Simulation summary

According to SCAN, trigonal TiZr₂SrBa₂O₉ [P3̄m1, trigonal] has an effective mass of electrons of 0.66 m0.
According to DFT-HSE06, tetragonal CdCu₂O₄ [I4₁/a, tetragonal] ((001) in-plane biaxial strain of +3%) has a calculated smallest direct gap of 1.786 eV, a ΔE vs. the undeformed cell of 8.607 meV/atom and a mean biaxial stress (tension positive) of 4.011 GPa.
According to BLYP, Pd4Ag3Al [I4/mmm] (remark: doubtful: it includes the strain energy of another functional's geometry) has a heat of formation of -0.26 eV/atom.
According to DFT-PBEsol, orthorhombic Pb₄ZnSeTe₄ [Imm2, orthorhombic] has a calculated smallest direct gap of 0.527 eV.
According to MACE-MPA-0 (machine-learned potential), hexagonal Ir₃PuB₂ [P6/mmm, hexagonal] ((0001) in-plane biaxial strain of +1.6%) has a ΔE vs. the undeformed cell of 8.750 meV/atom and a mean biaxial stress (tension positive) of 6.363 GPa.
At the DFT-r2SCAN level, rhombohedral Sn₃Ge₇C₆ [R3m, rhombohedral] shows a heat of formation of 0.59 eV/atom.
Measurements on unstrained SnS (Pnma) find a volume of 24.54 Å³/atom (diffraction). According to vdW-DF3-opt1, orthorhombic SnS [Imm2, orthorhombic] (-1% strain applied along the [001] axis) has a volume of 24.2 A^3/atom.
At the DFT-PBEsol level, trigonal Y₂BaSe₃ [P3̄m1, trigonal] (P3m1 ordered phase, 17% dissimilar pairs) (remark: doubtful) shows a ΔE relative to the C2/m configuration of 20.16 meV/atom.
According to MN12-SX, monoclinic C₂N₄O₄Te₃ [C2/c, monoclinic] (at p = 1.5 GPa) has a calculated bandgap of 1.13 eV.
At the MACE-MPA-0 (machine-learned potential) level, MgGaF5 [C2/c] shows a volume of 12.5 A^3/atom.
According to RS-DDH, C6H10S6 [C2] (at 6 GPa) has a calculated smallest direct gap of 2.784 eV.
According to DFT-r2SCAN, monoclinic ZnAuSr₂ [P2₁/m, monoclinic] has a length of lattice vector a of 6.295 angstrom, a b of 4.522 angstrom, a c lattice constant of 9.016 angstrom, a theoretical density of 5.982 g/cm^3, a nearest-neighbor distance averaged over all atoms of 2.988 angstrom and a ∠(a, c) of the conventional cell of 108.8 degrees.
According to DFT-r2SCAN, tetragonal PbTa₂ [I4/mmm, tetragonal] has a DOS near E_F (about ±0.2 eV) of 0.363 states/eV per atom, a ⟨v_F⟩ of 5.571 10⁵ m/s, an isotropic shear modulus μ (Hill approximation) of 79.83 GPa, a Young's modulus (Voigt–Reuss–Hill average) of 205.0 GPa, an elastic modulus C11 of 244.4 GPa and an elastic modulus C12 of 136.5 GPa.
According to DFT-PBEsol, tetragonal Ga₂CdSiAs₄ [I4̄2m, tetragonal] has an elastic modulus C13 of 52.78 GPa, an elastic modulus C33 of 98.81 GPa, an elastic modulus C44 of 48.77 GPa, a ν (Hill average) of 0.271, a polycrystalline P-wave velocity of 4.803 km s⁻¹ and a polycrystalline shear wave velocity of 2.690 km s⁻¹.
At the WC level, orthorhombic Sc₄Cu₄Se₇S [Imm2, orthorhombic] (fixed Cu₄In₄Se₇S cell) (remark: doubtful) shows an effective mass of electrons of 1.20 m0.
Experimentally, SiO2 (amorphous, vitreous silica) has a refractive index of 1.45. At the G0W0+BSE level, fluorite-type SiO₂ shows a refractive index at 589 nm including excitonic effects of 2.033.
At the TM level, delta-Pd2Al3 [P-3m1] shows a heat of formation of -0.68 eV/atom.
According to DFT-PBEsol, trigonal Mg₅CdS₅Se [P3m1, trigonal] has an effective mass of electrons of 0.25 m0.
According to DFT-r2SCAN, trigonal Zn₅Cd₃S₄Se₄ [P3m1, trigonal] has a direction-averaged hole mass m_h (harmonic mean) of 0.436 m0.
At the DFT-PBEsol level, hexagonal AgH [P6₃mc, hexagonal] shows a length of lattice vector a of 3.151 angstrom, a c lattice constant of 5.063 angstrom, a theoretical density of 8.305 g/cm^3 and a nearest-neighbor distance averaged over all atoms of 1.919 angstrom.
At the HSE06+D3 level, monoclinic C₂H₆Hg [P2₁/c, monoclinic] (at p = 1 GPa) shows a calculated smallest direct gap of 5.182 eV.
At the TM level, trigonal Au₂Cd₂AsSb [P3m1, trigonal] shows a calculated bandgap of 0.00 eV.
At the HSE06+D3(BJ) level, triclinic C₁₀H₁₂P₂O₈S₂ [P1̄, triclinic] shows a calculated smallest direct gap of 4.321 eV.
According to DFT-r2SCAN, rhombohedral SnCr₂MnSe₆ [R3, rhombohedral] (fixed MnCr₂GeSe₆ cell) has a maximum local spin moment of 4.329 μ_B.